Simulation summary

Formula	Space group	Case	Theory	Remark	E_f [eV/atom]	measured
AlIn2Ga3N6	Cm	-	DFT-LDA	doubtful: it includes the strain energy of another functional's geometry	-0.64	-
BiGeSbTe4	R3m, no. 160	two-dimensional crystal, 1L nanosheet	r2SCAN+rVV10	-	-0.11	-
MnPtS3Se	-	two-dimensional crystal	MACE-MPA-0 (machine-learned potential)	-	-0.41	-
MoSi6Ti2	C222, no. 21	-	DFT-LDA	doubtful: it includes the strain energy of another functional's geometry	-0.64	-
BiGaO3	C2/m, no. 12	-	DFT (PBEsol)	doubtful: it includes the strain energy of another functional's geometry	-1.47	-
BaMoO8PbW	I-4, no. 82	-	SCAN	-	-2.44	-
Ba2CaF6	P-3m1, no. 164	-	DFT (PBEsol)	-	-3.91	-
CrB-type HfNi	-	-	DFT (PBE)	-	-0.52	formation enthalpy = -96.7 kJ/mol (by direct synthesis calorimetry)
Al3N8Sc5	Cmm2, no. 35	-	DFT (PBE)	doubtful: it includes the strain energy of another functional's geometry	-1.62	-
CoLa2Ni	R3m, no. 160	-	PET-OMat-S (machine-learned potential)	-	-0.19	-
GaInSSe	R3m, no. 160	-	PBE+D3(BJ)	-	-0.58	-
WVS4	Pmmn	-	MACE-MPA-0 (machine-learned potential)	doubtful: it includes the strain energy of another functional's geometry	-0.81	-